{"formula": "CaCu2In", "sg": "Fm-3m", "xc": "PET-OMAD-S (machine-learned potential)", "lowest optical phonon frequency at Γ (imaginary shown as negative) [cm-1]": 77.93}
{"formula": "Ti3WAl2", "sg": "P-3m1", "xc": "PET-MAD-S 1.6 (machine-learned potential)", "lowest optical phonon frequency at Γ (imaginary shown as negative) [cm-1]": 96.46}
{"formula": "BiInO3", "sg": "Pnma", "xc": "DFT-LDA", "formation energy [eV per atom]": -1.5}
{"formula": "CsZnInBr6", "sg": "P312", "xc": "GGA-PBEsol", "elastic stiffness coefficient c33 [GPa]": 17.92, "elastic stiffness coefficient c44 [GPa]": 5.31, "largest normal-mode wavenumber at the simulation cell's Brillouin-zone center [cm-1]": 194.7, "Poisson's ratio from the Hill-averaged bulk and shear moduli": 0.327, "isotropic aggregate VP [km s⁻¹]": 2.407, "speed of sound (shear waves, polycrystal) [km s⁻¹]": 1.221}
{"formula": "BeHg3S4", "sg": "I-42m", "case": "ε_biax = +1% in the (001) plane", "xc": "r²SCAN", "lowest optical phonon frequency at Γ (imaginary shown as negative) [cm-1]": 28.73}
{"formula": "YScCu2Ge2", "sg": "P3m1", "xc": "HSE12s+SOC", "average DOS within approximately ±0.2 eV of the Fermi level [states/eV per atom]": 0.127}
{"formula": "Ba3Mn2S6", "sg": "I4/mmm", "xc": "GGA-PBEsol", "remark": "without LO-TO splitting", "highest optical phonon frequency at Γ [cm-1]": 356}
{"formula": "Ag2HgPbTe4", "sg": "I-42m", "xc": "optB88-vdW", "average DOS within approximately ±0.2 eV of the Fermi level [states/eV per atom]": 0.293}
{"formula": "GaIn3As2BiSb", "sg": "Cm", "xc": "GGA-PBEsol", "formation energy [eV per atom]": -0.1}
{"formula": "HfZrB4", "sg": "Pmmm", "case": "superlattice period 1 + 1", "xc": "GGA-PBEsol", "electron-phonon coupling strength λ": 0.118, "electron MFP at room temperature [nm]": 49.02}
{"formula": "Cu2Hg2In2TeS5", "sg": "P1", "xc": "r²SCAN", "average bond length from S to its 4 closest atoms [Å]": 2.484}
{"formula": "KHO", "sg": "P2_1", "xc": "DFT-LDA", "atomic volume [Å3/atom]": 12, "observed": "KHO (P21/c): volume 14.04 Å³/atom (diffraction)"}
{"formula": "K3HF2", "sg": "P-3m1", "xc": "HSE", "theoretical band-gap energy [eV]": 4.7}
{"formula": "Ga3InN3As", "sg": "P3m1", "xc": "r²SCAN", "formation energy [eV per atom]": -0.3}
{"formula": "TaNbCo4Al6", "sg": "I4/mmm", "case": "ε_biax = -1% in the (100) plane", "xc": "PET-OMAD-S (machine-learned potential)", "elastic strain energy [meV per atom]": 2.454, "avg. in-plane stress (+ = tension) [GPa]": -3.111}
{"formula": "Sc3AlN4", "sg": "Amm2", "xc": "PET-OMat-S+D3(BJ) (machine-learned potential)", "atomic volume [Å3/atom]": 14}
{"formula": "NiCuP2", "sg": "P-3m1", "xc": "GGA-PBEsol", "formation energy [eV per atom]": -0.3}
{"formula": "Zr4C2SbS", "sg": "P-6m2", "xc": "DFT-LDA", "formation energy [eV per atom]": -1.2}
{"formula": "Fr2Ag3Cl5", "sg": "C2/m", "case": "same cell size and shape as Fr2Na3Cl5", "xc": "GGA-PBEsol", "lowest optical phonon frequency at Γ (imaginary shown as negative) [cm-1]": -68.62}
{"formula": "Sr2CuInO3S", "sg": "P4/nmm", "xc": "HSE", "theoretical smallest direct gap [eV]": 1.998, "observed": "band gap 2.29 eV (powder, diffuse reflectance)"}
{"formula": "Pb2SSe", "sg": "C2/m", "case": "ε_biax = -3% in the (001) plane", "xc": "r²SCAN", "maximum distance from S to its first-shell neighbors [Å]": 3.028, "out-of-plane strain normal to (001) [%]": 2.339}
{"formula": "MgSiPBi", "sg": "I2_12_12_1", "xc": "r²SCAN+D4+SOC", "remark": "doubtful: the gap is so narrow that the bands may be inverted", "electron effective mass [m0]": 0.15}
{"formula": "InGa3Te2Se2", "sg": "R3m", "case": "+1% biaxial strain in the (0001) plane", "xc": "r²SCAN+D3(BJ)", "atomic volume [Å3/atom]": 29}
{"formula": "Sc2TiMgN", "sg": "P4/mmm", "xc": "optB88-vdW", "theoretical band-gap energy [eV]": 0.0}
{"formula": "Ti2GeSi2", "sg": "Immm", "xc": "PET-OMat-S (machine-learned potential)", "bulk modulus [GPa]": 121}
{"formula": "HfPdZn2", "sg": "F-43m", "xc": "GGA-PBEsol", "remark": "without LO-TO splitting", "highest optical phonon frequency at Γ [cm-1]": 183}
{"formula": "K2CdGeSe4", "sg": "I-4", "xc": "rev-vdW-DF2", "electron effective mass [m0]": 0.26}
{"formula": "CaSn2S3", "sg": "I4/mmm", "xc": "LDA (VWN)", "remark": "doubtful: the gap is so narrow that the bands may be inverted", "electron effective mass [m0]": 0.09}
{"formula": "MnGaSn", "sg": "I4mm", "case": "ε_biax = +0.5% in the (001) plane", "xc": "LAK", "net magnetic moment μ [μB per atom]": 0.0}
{"formula": "LiGePSe", "sg": "R3m", "xc": "r²SCAN", "lowest optical phonon frequency at Γ (imaginary shown as negative) [cm-1]": 62.17}
{"formula": "ZnAlAsTe", "sg": "R3m", "xc": "GGA-PBEsol", "electron effective mass [m0]": 0.10}
{"formula": "CaMgScWO6", "sg": "Cm", "xc": "HSE12+SOC", "average DOS within approximately ±0.4 eV of the Fermi level [states/eV per atom]": 0.197, "mixing energy relative to Ca2ScWO6 and Mg2ScWO6 in the C2/m structure [meV per atom]": 14.72}